According to revPBE+D3(BJ), a (100)-oriented tetragonal CdSi₃Sr surface (I4mm) (7.0 Å thick) (remark: doubtful) has a density of states within about 0.2 eV of the Fermi level of 0.353 states/eV per atom. According to GGA-PBEsol, a (100)-oriented orthorhombic NiSi₃Y surface (Cmmm) (5.8 Å thick) has a surface energy of 1.76 J/m². According to r2SCAN meta-GGA, the neutral selenium vacancy (V(Se)) in a sheet of Ge₂SSe (32-atom supercell, referenced to the pure elements) (remark: doubtful: it includes the strain energy of another functional's geometry) has a defect formation energy of 1.94 eV. At the WC level, a (112̄0)-oriented rhombohedral F₄NaY surface (R3̄m) (7.7 Å thick) shows a computed smallest direct gap of 6.329 eV. According to DFT-LDA, the neutral magnesium vacancy (V(Mg)) in rhombohedral MgO₂Zn (R3̄m) (supercell of 28 atoms) has a mean outward shift of the defect site's first shell of neighbours of 0.176 Å and a largest shift of a host atom of 0.180 Å. At the SevenNet-l3i5 (machine-learned potential) level, YLuTa2O8 (P2) shows a volume of 12.6 Å³ per atom. At the RPBE level, orthorhombic PtSi (Pnma) shows a density of states within about 0.2 eV of the Fermi level of 0.226 states/eV per atom. According to HSE06@PBE, monoclinic Mo₃S₄Se₄W (Pm) has a computed widest gap near the Fermi level of 1.222 eV and a computed gap between filled and empty levels of 1.222 eV. At the GGA-PBE level, a manganese-for-silicon substitution (Mn(Si)) (next to 4 Ge) in monoclinic Ge₂Si (C2/m) (25% Mn substitution) shows a net spin moment of the cell of 3.002 μB and a largest spin moment on one atom of 3.127 μB. According to GGA-PBEsol, a (100)-oriented tetragonal double perovskite GaO₆SbSr₂ surface (5.5 Å thick) has a surface energy of 1.01 J/m². At the GGA-PBEsol level, ThCr2Si2-type Co₂LaP₂ shows a density of states within about 0.2 eV of the Fermi level of 0.748 states/eV per atom, a spin polarisation near the Fermi level of 37.11 % and a largest spin moment on one atom of 0.398 μB. Experiment gives it an ordered moment of 0.46 μB (single crystal, for Co, 2 K, spontaneous magnetisation per Co). According to r2SCAN meta-GGA, the neutral lead vacancy (V(Pb)) (site 1 of 3) in trigonal C₅GePb₃Si₃ (P3m1) (supercell of 36 atoms) (remark: doubtful: the moment doesn't fit the electron count, so bands are partly filled on this k-mesh) has a computed gap between filled and empty levels of 0.000 eV. At the HSE06@PBE level, rhombohedral MoSeTe (R3m) shows a computed smallest direct gap of 1.797 eV. At the GGA-PBEsol level, a sheet of PtS2 (P-3m1) (1 layer) shows a computed band gap of 1.77 eV. As measured, PtS2 (1T layered, P-3m1) has a band gap of 1.03 eV (few layers, film, 3.8 nm, 77 K, STS). According to SevenNet-0 (machine-learned potential), monoclinic O₅ScSiY (C2) has an energy of formation of -3.36 eV per atom. According to HSE06 hybrid DFT, a (112̄0)-oriented trigonal AlAs₃Ga₂ surface (P3m1) (4.0 Å thick) has a computed smallest direct gap of 2.510 eV.